Within HSE, tetragonal NaAgGa2S4 (space group I-4) is found to have a mean atomic volume of 22.5 A^3/atom.
rhombohedral RhCu (space group R-3m) was studied in MACE-MPA-0 (machine-learned potential), where its formation enthalpy equals 0.06 eV atom⁻¹.
monoclinic BeCu2BrCl3 (space group Cm) was studied in DSH, where its calculated VBM–CBM gap equals 5.99 eV.
Within r2SCAN+D3(BJ), trigonal TiPb2S3Se3 (space group P3m1) is found to have a lowest optical-branch frequency at the BZ center (negative for an imaginary mode) of 16.62 cm^-1.
Within SCAN+rVV10, monoclinic InAl2P3 (space group Cc) is found to have a mean atomic volume of 21.8 A^3/atom.
Within r²SCAN, trigonal Ge4S2Se5Te (space group P3m1) is found to have a density of states N(E) averaged over approximately EF ± 0.4 eV of 0.260 states/eV per atom.
rhombohedral Ba2YSbO6 (space group R-3) was studied in GGA-PBEsol (remark: doubtful), where its cell parameter along the c axis equals 14.55 Å.
orthorhombic MoNb2Al9 (space group Fmmm) was studied in r2SCAN+SOC, where its density of states N(E) averaged over approximately EF ± 0.4 eV equals 0.306 states/eV per atom.
Within DFT-LDA, ScGeSbTe4 (space group R3m) is found to have a mean atomic volume of 28.5 A^3/atom.
LuRbO2 (space group R-3m) was studied in HSE, where its calculated lowest direct band-gap energy E_dir equals 2.130 eV.
tetragonal Cu2PtIn (space group I4/mmm) (using the Rh2PtIn cell parameters) was studied in SCAN, where its density of states N(E) averaged over approximately EF ± 0.2 eV equals 0.344 states/eV per atom and its average band velocity magnitude at EF equals 10.04 10⁵ m/s.
tetragonal ordered Hf0.5Zr1.5Cu (space group P4mm) was studied in AM05, where its mean atomic volume equals 18.6 A^3/atom.
Within HSE, orthorhombic Cu2ZnGeS2Se2 (space group Fmm2) is found to have a calculated VBM–CBM gap of 1.15 eV. Experiment gives Cu2ZnGeS2Se2 (alloy, I-4) a band gap of 1.69 eV (film, external quantum efficiency edge).
Within HSE, Mg3Ca (space group Fm-3m) (remark: doubtful: it includes the strain energy of another functional's geometry) is found to have a formation enthalpy of -0.05 eV atom⁻¹.
Within DD-r2SCANH, CdI2-type VI2 (space group P-3m1) is found to have a calculated VBM–CBM gap of 3.81 eV.
Within r²SCAN, orthorhombic HfPbO4 (space group Pmmm) (remark: without LO-TO splitting) is found to have a top zone-centre optical mode of 733 cm^-1.
Within r²SCAN, monoclinic Sn3Si2Ge4C3 (space group Cm) is found to have a mean atomic volume of 18.8 A^3/atom.
Within r2SCAN+D3(BJ), rhombohedral ZnSeSC2O6F6 (space group R3) is found to have a mean atomic volume of 13.3 A^3/atom.
Ba6InGaO10 (space group I-42m) was studied in rev-vdW-DF2, where its density of states N(E) averaged over approximately EF ± 0.4 eV equals 1.067 states/eV per atom.
Within DFT-LDA, SrPb2Bi (space group P4/mmm) is found to have an average band velocity magnitude at EF of 6.267 10⁵ m/s.
Within WC, SrCdCu4O6 (space group Pmm2) (+2.4% biaxial strain in the (001) plane) is found to have a density of states N(E) averaged over approximately EF ± 0.4 eV of 0.317 states/eV per atom.
tetragonal Nb2Pt (space group I4/mcm) (+1.6% biaxial strain in (001), no Poisson relaxation) was studied in WC, where its calculated VBM–CBM gap equals 0.00 eV. As measured, unstrained Nb2Pt (P42/mnm) has a band gap of 0 eV (a metal, no gap).
Within HSE, rhombohedral SrLaSbS (space group R3m) is found to have a mean atomic volume of 31.7 A^3/atom.
Within sX-LDA, tetragonal SiS2 (space group I-42d) (+0.8% biaxial strain in the (100) plane) is found to have a calculated VBM–CBM gap of 3.76 eV.
Within HSE, Cs2PoBrCl5 (space group I4mm) is found to have a calculated VBM–CBM gap of 3.88 eV.
Within DFT-LDA, InSiO3 (space group P-31m) is found to have a calculated VBM–CBM gap of 1.98 eV.
monoclinic PbGe2F6 (space group C2/m) was studied in GGA-PBEsol, where its conduction-band effective mass equals 0.77 m₀.
tetragonal TiNbRuAl5 (space group P4/mmm) was studied in PET-OMat-S (machine-learned potential), where its mean atomic volume equals 15.6 A^3/atom.
Within RPA@r2SCAN, tetragonal CsKHgSe2 (space group I-4m2) is found to have a formation enthalpy of -0.82 eV atom⁻¹.
rhombohedral zirconium(IV) selenide (space group R-3m) (+1.5% biaxial strain in (0001), no Poisson relaxation) was studied in PET-OMat-S+D3(BJ) (machine-learned potential), where its E(ε) − E(0) equals 4.369 meV/atom and its ⟨σ∥⟩ (tension positive) equals 1.822 GPa.
Within r²SCAN, monoclinic Nb6Cr (space group C2/m) (uniaxially strained by +1% along [100], zero transverse strain) is found to have a density of states N(E) averaged over approximately EF ± 0.2 eV of 1.227 states/eV per atom, an E(ε) − E(0) of 1.299 meV/atom and a uniaxial stress (+ tensile, − compressive) of 2.271 GPa.
hexagonal LiBa2CuAs2 (space group P-6m2) was studied in GGA-PBEsol, where its Debye temperature from elastic constants equals 276.9 K.